Computed values

Formula  Space group  Case  Functional  Remark  Atomic volume [Å3/atom]  observed
L12 PdFe₃  Pm-3m, #221  -  MACE-MPA-0 (machine-learned potential)  -  13.0  volume 13.91 Å³/atom (diffraction)
Ti₃VO₈  P-4m2, #115  -  RPBE  -  11.8  -
Mn₄N  Pm-3m, #221  -  BLYP  doubtful  11.0  volume 11.57 Å³/atom (diffraction)
Cd₂SeSO₈  Pm, #6  -1% (001) biaxial strain  PBE  -  13.6  -
InBPSb  Pmm2, #25  -  PET-MAD-S 1.6 (machine-learned potential)  -  21.3  -
Ti₄C₃  R-3m, #166  -3% (10-10) biaxial strain  GFN1-xTB (tight binding)  -  12.4  -
Nb₂CN  R-3m, #166  +3.6% (0001) biaxial strain  LDA  -  11.0  -
Ru₅Co  P-3m1, #164  +1.5% (0001) biaxial strain  MACE-MPA-0 (machine-learned potential)  -  13.7  -
NaLaSi₄  Pmmm, #47  -  PET-OMat-S (machine-learned potential)  -  21.6  -
ZrTi₅N₆  C2/m, #12  -  PBE  -  10.0  -
WGeO₄  Cmmm, #65  -  PBEsol  -  10.3  -
TiTa₂Nb₂N₅  R-3m, #166  -  PBEsol  -  10.3  -
K2LiAs  P63/mmc  -  PET-MAD-S 1.6 (machine-learned potential)  -  29.7  -
CdHgAsBr  R3m  -  r2SCAN  -  31.7  -
Na₂LiF₃  P-3m1, #164  -1% (0001) biaxial strain  RPBE  -  12.1  -
Al₂CS  R3m, #160  -2.4% (0001) biaxial strain  MACE-MPA-0 (machine-learned potential)  -  15.0  -
VFeC  P3m1, #156  uniaxial strain ε = +0.8% along [0001]  revPBE  -  10.4  -
WNbAl₁₀  P312, #149  -  PBE  -  15.9  -
inverse perovskite Ba3PbO  Pm-3m  -  LDA  -  30.7  volume 32.54 Å³/atom (diffraction)
romarchite (SnO)  -  +2% (001) biaxial strain  r2SCAN+rVV10  -  17.6  unstrained SnO (P4/nmm): volume 17.48 Å³/atom (diffraction)
SnCSi₂Te₈  P3m1, #156  -  rev-vdW-DF2  -  57.1  -
GaAlP2  P-4m2  -  PBE+D3(BJ)  -  20.2  -
Sc6C5N  C2/m  -  r2SCAN  -  12.6  -
wurtzite BeS  -  -  MACE-MPA-0 (machine-learned potential)  -  14.7  -
Pd2InAs  Pmn21  -  PET-OMAD-S (machine-learned potential)  -  17.4  -
Cs₂VF₅  Cmcm, #63  -  PBE+U  -  22.1  -
SnHfSi2O8  Pmmm  -  MACE-MPA-0 (machine-learned potential)  -  10.2  -
epsilon-FeSi  P2₁3, #198  uniaxial strain ε = +2.4% along [001]  revPBE  -  11.3  -
ZrTiN₂  C2/m, #12  uniaxial strain ε = -1.5% along [001]  PET-MAD-S 1.6 (machine-learned potential)  -  10.8  -
cubic diamond (C)  -  -2% (001) biaxial strain  PBE  -  5.5  unstrained C (Fd-3m): volume 5.67 Å³/atom (313 K, diffraction)
Sn₃SiGe₄  Cm, #8  +0.5% (001) biaxial strain  GFN1-xTB (tight binding)  -  27.0  -
VMo₃Te₂S₆  Pm, #6  -  LDA  -  18.7  -